{"compound": "TaWMo₂Se₈ (tantalum tungsten molybdenum selenide)", "space_group": "Pmm2", "method": "GFN1-xTB (tight binding)", "remark": "without LO-TO splitting", "highest zone-center phonon frequency [cm-1]": 292}
{"compound": "NaCl-type lanthanum monosulfide", "method": "DFT-PBEsol", "density [g/cm³]": 5.809, "mean distance to the nearest neighbour [Å]": 2.902, "lattice constant a [Å]": 5.804, "mean distance from the La site to its 6 nearest neighbours [Å]": 2.902, "measured": "density = 5.75 g/cm³ (cubic), a = 5.842 Å (NaCl type)"}
{"compound": "cubic perovskite calcium titanate", "method": "DFT (r2SCAN)", "hole mass (harmonic mean over directions) [m_e]": 1.152}
{"compound": "HfNbTiN₃ (hafnium niobium titanium nitride)", "space_group": "Imm2", "method": "DFT-PBEsol", "volume [Å³/atom]": 10}
{"compound": "ordered PtGe₀.₁₂₅Si₀.₈₇₅", "space_group": "Pm", "system": "+3% biaxial strain in the (100) plane, other dimensions held", "method": "DFT-PBEsol", "mean distance to the nearest neighbour [Å]": 2.438, "shortest distance from Pt to its first shell of neighbours [Å]": 2.417, "longest distance from Pt to its first shell of neighbours [Å]": 3.102}
{"compound": "ordered In₀.₇₅Al₀.₂₅P", "space_group": "Cm", "system": "on the lattice of Ga3AlP4", "method": "DFT (r2SCAN)", "mean electron effective mass [m_e]": 0.33}
{"compound": "Hf2Zn", "space_group": "I4/mmm", "method": "MACE-MPA-0 (machine-learned potential)", "formation energy [eV/atom]": -0.2}
{"compound": "Zr₂CN", "space_group": "P4/mmm", "system": "+2.25% uniaxial strain along [100], other dimensions held", "method": "DFT-PBEsol", "mean distance to the nearest neighbour [Å]": 2.304, "shortest distance from Zr to its first shell of neighbours [Å]": 2.304, "longest distance from Zr to its first shell of neighbours [Å]": 2.332}
{"compound": "ordered InTe₀.₆S₀.₄", "space_group": "I4/mmm", "system": "-3% uniaxial strain along [100]", "method": "PET-MAD-S 1.6 (machine-learned potential)", "energy relative to the unstrained cell [meV/atom]": 4.320, "uniaxial stress, positive in tension [GPa]": -1.671}
{"compound": "ordered Mo₀.₅W₀.₅S₂", "space_group": "P-6m2", "method": "LDA (VWN)", "theoretical band gap [eV]": 0.8, "measured": "Mo0.5W0.5S2 (alloy, P63/mmc): band gap = 1.4 eV (photoluminescence at ambient conditions)"}
{"compound": "LiAgSn intermetallic", "space_group": "P6₃/mmc", "method": "r2SCAN+SOC", "remark": "doubtful", "density of states within about 0.2 eV of the Fermi level [states/eV per atom]": 0.248}
{"compound": "ordered Si₂.₅Ge₀.₅N₄", "space_group": "Pm", "system": "+4.5% biaxial strain in the (001) plane", "method": "GFN1-xTB (tight binding)", "hole mass (harmonic mean over directions) [m_e]": 1.825, "energy relative to the unstrained cell [meV/atom]": 44.02, "mean in-plane stress, positive in tension [GPa]": 13.02}